First-principles data

With revTPSS, we obtain for Co1 Ni1 Si3 Ti1 in R3m (-1% biaxial strain in the (0001) plane) a theoretical band gap of 0.0 eV.
Calculations on Co2ZrSi6 in P-3m1 (+2% biaxial strain in the (11-20) plane, other dimensions held) with TPSS yield a theoretical band gap of 0.0 eV.
Calculations on WGeO4 in P4/mmm with DFT-r2SCAN yield a theoretical band gap of 0.0 eV.
Calculations on Al2 As3 Ga3 In1 N3 in P31m (on the lattice of Al2InGa3N3P3) with HSEsol yield a theoretical band gap of 0.0 eV.
With DFT-PBE, we obtain for Hg4 S1 Se1 Te2 in R3m a theoretical band gap of 0.0 eV.
With DFT (LDA), we obtain for Nb5Ge3 in I4/mcm (-1.5% biaxial strain in the (110) plane) a theoretical band gap of 0.0 eV. In experiments on unstrained Nb5Ge3 (I4/mcm), the band gap is 0 eV (a metal, no gap).
With DFT (LDA), we obtain for Ba3O2S in I4/mmm a theoretical band gap of 1.7 eV.
Calculations on cubic Li3Bi in Fm-3m with HSE06+D3(BJ) yield a theoretical band gap of 0.8 eV. In experiments on it, the band gap is 0.7 eV (thermal gap).
With DFT-PBE, we obtain for Ge1 Mg1 N2 in R3m (+2% biaxial strain in the (0001) plane, other dimensions held) a theoretical band gap of 0.0 eV. Experiment gives Ge1 Mg1 N2 (Pna21) a band gap of 4.28 eV (film, optical transmittance).
Calculations on Ag1 Nb1 O7 Se2 in Cmcm with DFT-HSE06 yield a theoretical band gap of 2.8 eV. Experimentally, it has a band gap of 3.12 eV (powder, 295 K, diffuse reflectance).
With DFT (LDA), we obtain for Al1 In3 P4 in P3m1 a theoretical band gap of 1.1 eV. Experiment gives Al1 In3 P4 (alloy, P63mc) a band gap of 2.05 eV (nanostructure, 300 K, cathodoluminescence).
With DFT-r2SCAN, we obtain for Al5 As8 In3 in P3m1 a theoretical band gap of 1.1 eV.
Calculations on AuGaO3 in C2/c with DFT-PBE yield a theoretical band gap of 1.3 eV.
With DFT-PBE, we obtain for rock-salt NbC in Fm-3m (-0.8% biaxial strain in the (001) plane) a theoretical band gap of 0.0 eV. When unstrained NbC (Fm-3m) is measured, the band gap is 0 eV (a metal, no gap).
Calculations on Ga4B3P7 in Cm with DFT-HSE06 yield a theoretical band gap of 1.4 eV.
With HSE06@PBE, we obtain for Ge1 N4 Si2 in Pm a theoretical band gap of 4.9 eV.
Calculations on Li2 Nb1 O6 Ta1 in R-3 (R-3 order with 0% unlike pairs) with revPBE yield a theoretical band gap of 4.0 eV.
Calculations on Hf2 O7 Sr3 in I4/mmm (on the lattice of Sr3Ti2O7) with r²SCAN+SOC yield a theoretical band gap of 4.4 eV.
Calculations on LiInO2 in P4/nmm (+0.75% biaxial strain in the (001) plane) with HSE06@PBE yield a theoretical band gap of 2.7 eV. In experiments on LiInO2 (I41/amd), the optical gap is 4.0 eV (from a Tauc plot, at an unstated temperature, by diffuse reflectance, on a powder).
With HSEsol, we obtain for Al2 N1 P1 in P3m1 (at 4.5 GPa) a theoretical band gap of 0.2 eV.
With PBE+D3(BJ), we obtain for S4 Sn1 Ti1 in P-3m1 a theoretical band gap of 0.3 eV.
Calculations on tetragonal PbTiO3 (+1.6% uniaxial strain along [001], other dimensions held) with GW (G0W0 from PBE) (remark: doubtful: the step to a band edge, which was taken from another method's bands, may not hold here) yield a theoretical band gap of 3.8 eV.
With DFT-PBEsol, we obtain for ferroelectric LiTaO3 in R3c (-1% uniaxial strain along [11-20]) a theoretical band gap of 3.7 eV. When unstrained LiTaO3 (R3c) is measured, the band gap is 4.71 eV (UV absorption edge).
With DFT-PBE, we obtain for Nb1 O3 Rb1 in Amm2 (on the lattice of KNbO3) a theoretical band gap of 1.8 eV.